Calculated properties

Task: estimate the PET-OMAD-S (machine-learned potential) result for PdSn4 (P4/nbm).
Answer: E_f -0.30 eV atom⁻¹
When PdSn4 (Ccce) is measured, the formation enthalpy is -135 kJ/mol.

Task: estimate the r²SCAN+D3(BJ)-ATM result for a neutral Nb antisite on the Sc site in NbAlSc2O7 (#8) (33-atom simulation cell, with respect to the elemental phases).
Answer: formation energy E_f 4.56 eV

Task: estimate the PBEsol result for the (001) B20 NiSi surface (#198) (8.9 Å thin film).
Answer: calculated band gap E_g 0.00 eV
In experiments on bulk NiSi (Pnma), the band gap is 0 eV (metallic, no gap).

Task: estimate the PBEsol result for As substituting for S in Ga2ZnS4 (#111) (1 in every 16 substituted).
Answer: net magnetic moment of the simulation cell (spin only) 1 μB and largest single-site spin moment (m_max) 0.349 μB

Q: What does rev-vdW-DF2 give for a neutral Sn antisite on the Pt site (site 2 of 2) in SnPt2La5 (#69) (32-atom simulation cell, with respect to the elemental phases) (remark: doubtful: it includes the strain energy of another functional's geometry)?
A: The formation energy E_f is 1.07 eV.

Task: estimate the r2SCAN result for P substituting for S (site 3 of 4) in Cd4Zn3S4Se3 (R3m) (1 in 12) (remark: doubtful: the moment doesn't fit the electron count, so bands are partly filled on this k-mesh).
Answer: net magnetic moment of the simulation cell (spin only) 0.750 μB and largest single-site spin moment (m_max) 0.206 μB

Task: estimate the HSE06 result for the (100) Mo2WTa3 surface (#65) (11.5 Å thin film).
Answer: calculated band gap E_g 0.00 eV

Task: estimate the PBEsol result for the (10-10) surface of ScGaO3 (P63/mmc) (11.4 Å film).
Answer: valence band maximum below the vacuum level 4.92 eV

Task: estimate the HSE06 result for Pb2Sn2ZnNi2 (#8).
Answer: density of states within about 0.4 eV of the Fermi energy 0.336 states/eV per atom and energy relative to the composition-weighted average of Ni2ZnSn4 and Ni2ZnPb4 in their R-3m forms 21.84 meV per atom

Task: estimate the r2SCAN result for the (110) AgAuTa surface (#129) (6.0 Å thin film).
Answer: average nearest-neighbor distance 2.829 Å, film thickness t from the outermost nuclear positions 4.218 Å and smallest interatomic separation 2.763 Å

Task: estimate the vdW-DF3-opt2 result for a neutral vacancy on the Hf sublattice in Al3Co2RhHf3 (#157) (27-site supercell).
Answer: density of states within about 0.4 eV of the Fermi energy 0.695 states/eV per atom

Task: estimate the SG4 result for the (100) Cu5Ge surface (#12) (3.8 Å thin film) (remark: doubtful).
Answer: work function Φ 4.07 eV

Q: What does PBEsol give for the (100) surface of Y2ScIn2 (P4/mbm) (7.8 Å film)?
A: The density of states within about 0.2 eV of the Fermi energy is 1.514 states/eV per atom.

Q: What does PBEsol give for GaCoTaLi (#216)?
A: The electron band mass is 3.41 m0.

Q: What does PBEsol give for Ga2Ba3GeSi (#15)?
A: The cell volume per atom is 30.0 Å^3/atom.

Q: What does WC give for Pb substituting for Mg (next to 12 Mg) in MnYMg14 (#187) (1 in every 42 substituted)?
A: The density of states within about 0.4 eV of the Fermi energy is 0.559 states/eV per atom, the spin polarization around the Fermi energy is -16.15 %, the net magnetic moment of the simulation cell (spin only) is 12.68 μB and the largest single-site spin moment (m_max) is 4.092 μB.

Task: estimate the LDA result for a neutral vacancy on the Mo sublattice (next to 2 S, 1 Se and 3 Te) in ordered MoS0.5Se0.75Te0.75 (#1) (24-atom simulation cell, with respect to the elemental phases) (remark: doubtful: it includes the strain energy of another functional's geometry).
Answer: formation energy E_f 4.07 eV

Task: estimate the BEEF-vdW result for Ta substituting for Hf in Al3Pd4Hf (#166) (1 in every 4 substituted).
Answer: density of states within about 0.4 eV of the Fermi energy 0.486 states/eV per atom

Q: What does LDA give for a neutral O vacancy in a sheet of CaOCl (24-atom cell)?
A: The valence band maximum below the vacuum level is 7.87 eV.

Q: What does r2SCAN give for W substituting for Nb in Nb2TaZr (#123) (25% W doping)?
A: The density of states within about 0.4 eV of the Fermi energy is 1.343 states/eV per atom.

Task: estimate the PBEsol result for the (010) Sn2InAu4 surface (#55) (15.6 Å thin film).
Answer: calculated band gap E_g 0.00 eV

Task: estimate the TM result for the (001) perovskite ScYO3 surface (5.4 Å thin film).
Answer: valence band maximum below the vacuum level 5.78 eV

Q: What does r²SCAN+SOC give for RhPd (P3m1)?
A: The density of states within about 0.2 eV of the Fermi energy is 1.646 states/eV per atom and the mean carrier speed at the Fermi energy is 2.758 10⁵ m/s.

Q: What does WC give for the (110) Au2PtMg3 surface (#123) (6.7 Å thin film) (remark: doubtful: it includes the strain energy of another functional's geometry)?
A: The surface energy γ is 1.28 J/m2.

Q: What does r2SCAN give for a neutral vacancy on the Pt sublattice (site 1 of 3) in Ga3Pt4Sr2Sb (#115) (30-site supercell)?
A: The mean outward displacement of first-shell atoms from the defect site is -0.066 Å and the largest displacement magnitude among host-lattice atoms is 0.099 Å.

Q: What does PET-OMAD-S (machine-learned potential) give for Cd3STe2 (#156)?
A: The cell volume per atom is 30.9 Å^3/atom.

Task: estimate the r²SCAN+rVV10 result for ordered Ba0.5Sr0.5RhCoSn2 (#74).
Answer: density of states within about 0.4 eV of the Fermi energy 0.759 states/eV per atom and energy relative to the composition-weighted average of BaRhCoSn2 and SrRhCoSn2 in their P4/nmm forms 2.633 meV per atom

Task: estimate the r2SCAN result for the (110) surface of Mg2YAu (Cmcm) (12.1 Å film).
Answer: density of states within about 0.2 eV of the Fermi energy 0.630 states/eV per atom

Task: estimate the PBEsol result for the (100) surface of UFeAs2 (P4/nmm) (5.9 Å film).
Answer: work function Φ 3.76 eV

Task: estimate the MACE-MPA-0 (machine-learned potential) result for a neutral Fe antisite on the Zn site in GaZnFe4C2 (#187) (32-atom simulation cell, with respect to the elemental phases).
Answer: formation energy E_f 0.79 eV

Task: estimate the SevenNet-0 (machine-learned potential) result for a neutral Zr vacancy (site 1 of 2) in Zr2TiNb3N6 (P3m1) (48-atom cell, from the pure elements).
Answer: formation energy E_f 2.97 eV

Q: What does PBEsol give for CoMoSi (#216) (remark: doubtful: the average over energy may be far from the value at the Fermi level itself, and can even change the other way)?
A: The density of states within about 0.4 eV of the Fermi energy is 1.219 states/eV per atom.